When In0.8Ga0.2As (alloy, zinc blende, F-43m) is measured, the band gap is 0.52 eV (film, 300 K, photoluminescence). ordered In<sub>0.8</sub>Ga<sub>0.2</sub>As in #44 was studied in HSE12s, where its calculated energy band gap equals 0.58 eV. SrMgSSe in R3m was studied in PBEsol, where its calculated smallest valence-to-conduction band gap at the same k-point equals 2.648 eV. Within PBEsol, WTiN in P2/m (on the lattice of WMoN) is found to have a density of states N(E) averaged over approximately E<sub>F</sub> ± 0.2 eV of 0.649 states/eV per atom, a direction-averaged ω<sub>p</sub> of 4.001 eV and a ⟨ρλ⟩ (orientational average) of 10.93 10⁻¹⁶ Ω m². Within PET-OMat-S (machine-learned potential), MoSi<sub>2</sub>C<sub>3</sub> in #156 is found to have an elastic modulus C<sub>44</sub> of 74.51 GPa, an isotropic Poisson ratio (VRH) of 0.300, a v<sub>L</sub> (polycrystal) of 8.474 km s⁻¹, a speed of sound (shear waves, polycrystal) of 4.526 km s⁻¹ and a Debye temperature from elastic wave velocities of 672.0 K. Within SCAN+rVV10, Sc<sub>4</sub>As<sub>3</sub>Se in #221 is found to have a volume of 20.3 Å^3/atom. SnPb<sub>3</sub>F<sub>4</sub>Br<sub>4</sub> in #8 (+1.6% uniaxial strain along [010]) was studied in r2SCAN+rVV10 (remark: doubtful: the cells may differ in a second way, such as a distortion that only some of them made, so their differences needn't come from the stated change), where its strain energy equals 1.048 meV/atom and its uniaxial tensile stress (negative in compression) equals 1.028 GPa. CuSiSbS in #160 was studied in TASK, where its m<sub>h</sub>* (harmonic average over directions) equals 0.336 m0. ScPtCu in #107 was studied in PET-OMat-S (machine-learned potential) (remark: without LO-TO splitting), where its maximum zone-center phonon frequency (no LO-TO splitting) equals 243 cm-1. AgGa<sub>3</sub>As<sub>2</sub>Se<sub>2</sub> in #115 (-1.2% biaxial strain in the (110) plane) was studied in PBEsol (remark: without LO-TO splitting), where its maximum zone-center phonon frequency (no LO-TO splitting) equals 271 cm-1. Within LDA, Ca2PCl in R-3m is found to have a heat of formation of -1.82 eV/atom. As measured, unstrained SiO2 (quartz, P3121) has a band gap of 9.0 eV (approximate). orthorhombic tridymite (silica) in #20 (-1% biaxial strain in the (100) plane) was studied in r²SCAN, where its calculated energy band gap equals 6.38 eV. Mg<sub>2</sub>ScNi<sub>3</sub> in #123 was studied in MACE-MPA-0 (machine-learned potential) (remark: without LO-TO splitting), where its maximum zone-center phonon frequency (no LO-TO splitting) equals 293 cm-1. ScPdIn in Cmcm was studied in LDA, where its heat of formation equals -0.75 eV/atom. CsBeBr<sub>3</sub> in #12 was studied in r²SCAN, where its static k value equals 5.4. Within LDA, NiTe<sub>5</sub> in #65 (at 1.5 GPa) is found to have a volume of 26.9 Å^3/atom. K2PoI6 in I4/m was studied in PET-MAD-S 1.6 (machine-learned potential), where its heat of formation equals -1.09 eV/atom. Zn<sub>3</sub>Te<sub>2</sub>O in #36 was studied in PBEsol, where its volume equals 21.0 Å^3/atom. InBiO<sub>4</sub> in #63 was studied in HSE06 (remark: without LO-TO splitting), where its maximum zone-center phonon frequency (no LO-TO splitting) equals 715 cm-1. Measurements on YVO4 (zircon, I41/amd) find a band gap of 3.8 eV (single crystal, optical absorption and reflectance). yttrium orthovanadate in #63 was studied in HISS+SOC, where its calculated smallest valence-to-conduction band gap at the same k-point equals 5.632 eV. Within vdW-DF2, RuNiSi2 in P4mm is found to have a density of states N(E) averaged over approximately E<sub>F</sub> ± 0.2 eV of 0.506 states/eV per atom, an avg. Fermi velocity v<sub>F</sub> of 2.479 10⁵ m/s, a direction-averaged ω<sub>p</sub> of 3.219 eV, a Drude ħω_p (ab-plane component) of 2.894 eV, a ħω_p,c of 3.787 eV and a ⟨ρλ⟩ (orientational average) of 17.41 10⁻¹⁶ Ω m². ordered Ga<sub>0.2</sub>In<sub>0.8</sub>P<sub>0.4</sub>As<sub>0.6</sub> in #44 (+3% biaxial strain in the (001) plane) was studied in SOGGA11 (remark: without LO-TO splitting), where its maximum zone-center phonon frequency (no LO-TO splitting) equals 299 cm-1. Within r²SCAN, In<sub>2</sub>Ga<sub>4</sub>NP<sub>4</sub>As in #1 (+0.5% biaxial strain in the (100) plane) is found to have a strain energy of 0.508 meV/atom and a mean in-plane stress σ<sub>∥</sub> (positive = tensile) of 0.785 GPa. BaZnCu in #187 was studied in HSE06, where its density of states N(E) averaged over approximately E<sub>F</sub> ± 0.2 eV equals 0.546 states/eV per atom and its avg. Fermi velocity v<sub>F</sub> equals 6.242 10⁵ m/s. Within r²SCAN, CaCuC2 in Amm2 is found to have a calculated energy band gap of 0.00 eV.